HfSe2O6 in P21/c, monoclinic; PBE (remark: doubtful); mean electron mass: 0.96 electron masses
CaTiO3 (calcium titanium trioxide) in P4mm, tetragonal; PBEsol; density: 3.880 g/cm³; mean distance to the nearest neighbour: 1.975 Å; lattice constant a: 3.812 Å [lab value: CaTiO3 (orthorhombic phase II, Pnma): density 4.1 g/cm³ (298 K)]
Ag2PdSn in P3m1, trigonal; r²SCAN; density: 9.831 g/cm³; mean distance to the nearest neighbour: 2.782 Å; lattice constant a: 3.105 Å; lattice constant c: 8.917 Å; mean distance from the Pd site to its 12 nearest neighbours: 2.940 Å
AuMnSb in I-4m2, tetragonal; r²SCAN; theoretical band gap: 0.0 eV
TiTaO4 in R-3m, rhombohedral; CHGNet 0.3.0 (machine-learned potential); volume: 10 Å³ per atom
Na2Co5Ge4O14 in P-1, triclinic; PBE+U; net moment: 0.1 μB per atom
MnFeNi6 in P4/mmm, -1.6% biaxial strain in the (001) plane; MEAM (force field); energy relative to the unstrained cell: 4.708 meV/atom; mean in-plane stress, positive in tension: -4.297 GPa
KLaNbRuO6 in F-43m, cubic; r²SCAN; net moment: 0.1 μB per atom
zinc-blende mercury(II) telluride, +2.4% uniaxial strain along [001]; MACE-MPA-0+D3(BJ) (machine-learned potential); energy relative to the unstrained cell: 1.260 meV/atom; uniaxial stress, positive in tension: 0.495 GPa
MnFeCo3Ni3 in R-3m, rhombohedral, +0.75% biaxial strain in the (0001) plane; MEAM (force field); energy relative to the unstrained cell: 1.293 meV/atom; mean in-plane stress, positive in tension: 2.425 GPa
chalcopyrite copper aluminum selenide; HSE06; theoretical smallest direct gap: 1.946 eV [lab value: band gap 2.7 eV]
CoCl2 (cobaltous chloride), 2D sheet, +2% uniaxial strain in its plane, at right angles to a shortest lattice vector, other dimensions held; HSEsol; theoretical band gap: 4.0 eV
monoclinic ZrO2 in P21/c, +2% biaxial strain in the (001) plane; rigid-ion Morse (force field); volume: 12 Å³ per atom [lab value: unstrained ZrO2 (P21/c): volume 11.74 Å³/atom (diffraction)]
SnGe2SiO8 in Pm, monoclinic; rSCAN; hole mass (harmonic mean over directions): 1.383 m_e
ZrSnO4 in Cmmm, orthorhombic, -1% biaxial strain in the (010) plane; HSE06; theoretical band gap: 4.0 eV
delta′-NbN in P63/mmc; AM05; density of states within about 0.2 eV of the Fermi level: 0.205 states/eV per atom
WS2, sheet, +0.5% uniaxial strain along a shortest lattice vector; GFN1-xTB (tight binding) (remark: without LO-TO splitting); top optical phonon: 449 cm⁻¹
NaCuHg in P-6m2, hexagonal; SevenNet-0 (machine-learned potential); shear modulus (Hill average): 10.10 GPa; Young's modulus (Hill average): 26.55 GPa; elastic constant C11: 57.73 GPa; elastic constant C12: 31.77 GPa; elastic constant C13: 16.25 GPa; elastic constant C33: 18.53 GPa
TiTaVSi6 in P2, +3% uniaxial strain along [010]; PBE; density of states within about 0.2 eV of the Fermi level: 0.324 states/eV per atom
gamma-TiCu in P4/nmm, tetragonal, at 4 GPa; PBEsol; volume: 13 Å³ per atom [lab value: TiCu (P4/nmm) at ambient pressure: volume 14.22 Å³/atom (diffraction)]
SnGeSi2O8 in Imm2, orthorhombic, +2% biaxial strain in the (010) plane; BLYP; hole mass (harmonic mean over directions): 1.399 m_e
WSiC2 in Pm, monoclinic; r²SCAN; mean distance from the W site to its 4 nearest neighbours: 2.062 Å
GeSi5 in P3m1; PBEsol; energy of formation: 0.0 eV per atom
KAgO in I4/mmm, tetragonal; PBE+D4; energy of formation: -0.7 eV per atom